DFT results

We ran DFT-PBE on Er4Mn3Ga8Ge8 (space group P4/mmm) and found that its a-axis lattice constant is 6.096 Å and its lattice constant c is 11.01 Å. We ran DFT-PBEsol on HfTiGeSi3 (space group C2) (-0.5% uniaxial strain along [100]) and found that its a-axis lattice constant is 4.913 Å, its b-axis length is 8.447 Å, its lattice constant c is 5.020 Å, its ρ_calc is 7.000 g/cm³, its average nearest-neighbor distance is 2.595 Å and its minimum first-shell coordination distance d_min of Ge is 2.590 Å. We ran DFT-PBE on BaSrTi2O6 (space group Cm) (-1.5% biaxial strain in the (001) plane) and found that its a-axis lattice constant is 5.595 Å, its b-axis length is 5.574 Å, its lattice constant c is 8.256 Å, its ρ_calc is 5.375 g/cm³, its average nearest-neighbor distance is 2.057 Å and its minimum first-shell coordination distance d_min of Sr is 2.672 Å. When Ta5CB4 (space group R-3m) (at 3 GPa) is calculated with DFT-PBEsol, the a-axis lattice constant is 3.192 Å, the lattice constant c is 39.30 Å, the ρ_calc is 13.79 g/cm³, the average nearest-neighbor distance is 2.259 Å and the ⟨d⟩ from the B site to its 6 NNs is 2.266 Å. When ordered NaCl₀.₈Br₀.₂ (space group #166) (-1.2% (0001) biaxial strain) is calculated with DFT-PBEsol, the a-axis lattice constant is 3.954 Å, the lattice constant c is 49.54 Å, the ρ_calc is 2.501 g/cm³, the average nearest-neighbor distance is 2.807 Å, the minimum first-shell coordination distance d_min of Na is 2.797 Å and the largest Na–ligand distance in the first coordination shell is 2.903 Å. We ran DFT-PBEsol on AuCu3-type YSn3 (space group Pm-3m) (-1.2% uniaxial strain along [111]) and found that its a-axis lattice constant is 4.638 Å, its ρ_calc is 7.407 g/cm³, its average nearest-neighbor distance is 3.263 Å, its minimum first-shell coordination distance d_min of Y is 3.263 Å, its largest Y–ligand distance in the first coordination shell is 3.297 Å and its average strain perpendicular to the loading direction is 0.373 %. Experiment gives unstrained YSn3 (Pm-3m) a = 4.667 Å (experimental value quoted from Kawashima et al.). We ran DFT-PBE on gadolinium copper oxide (space group #139) (-0.5% [001] uniaxial strain) and found that its a-axis lattice constant is 3.915 Å, its lattice constant c is 11.91 Å, its ρ_calc is 8.040 g/cm³, its average nearest-neighbor distance is 2.146 Å, its minimum first-shell coordination distance d_min of Cu is 1.957 Å and its largest Cu–ligand distance in the first coordination shell is 1.957 Å. Experiment gives unstrained Gd2CuO4 (I4/mmm) a = 3.89, c = 11.8 Å (diffraction). When the manganese nickel phosphide MnNiP (space group #189) (+0.8% (0001) biaxial strain) is calculated with DFT-PBE, the a-axis lattice constant is 5.905 Å, the lattice constant c is 3.429 Å, the ρ_calc is 6.955 g/cm³, the average nearest-neighbor distance is 2.272 Å, the minimum first-shell coordination distance d_min of Mn is 2.349 Å and the largest Mn–ligand distance in the first coordination shell is 2.685 Å. We ran DFT-PBEsol on wurtzite magnesium telluride (+2.4% (0001) biaxial strain) and found that its a-axis lattice constant is 4.672 Å, its lattice constant c is 7.244 Å, its ρ_calc is 3.685 g/cm³, its average nearest-neighbor distance is 2.801 Å, its minimum first-shell coordination distance d_min of Mg is 2.801 Å and its largest Mg–ligand distance in the first coordination shell is 2.819 Å. In the lab, unstrained MgTe (hexagonal, P63mc) shows a density of 3.86 g/cm³. In the lab, unstrained MgTe (wurtzite, P63mc) shows a = 4.54, c = 7.39 Å (298 K). We ran DFT-PBE on a 2D slab of S1 Se1 Sn1 and found that its a-axis lattice constant is 6.552 Å, its b-axis length is 11.35 Å, its average nearest-neighbor distance is 2.642 Å and its geometric thickness (center to center of the outermost atoms) is 3.239 Å. We ran DFT-PBEsol on the niobium zirconium oxide NbZr₃O₈ (space group #115) (at 4.5 GPa) and found that its a-axis lattice constant is 3.553 Å, its lattice constant c is 10.13 Å, its ρ_calc is 6.426 g/cm³, its average nearest-neighbor distance is 2.067 Å, its minimum first-shell coordination distance d_min of O is 2.043 Å and its largest O–ligand distance in the first coordination shell is 2.565 Å. We ran DFT (r2SCAN) on C2 Ge2 Si3 Sn1 (space group #6) and found that its a-axis lattice constant is 5.099 Å, its b-axis length is 3.594 Å, its lattice constant c is 7.248 Å, its ρ_calc is 4.654 g/cm³, its average nearest-neighbor distance is 2.044 Å and its angle between the a and c axes of the conventional cell is 90.75 °.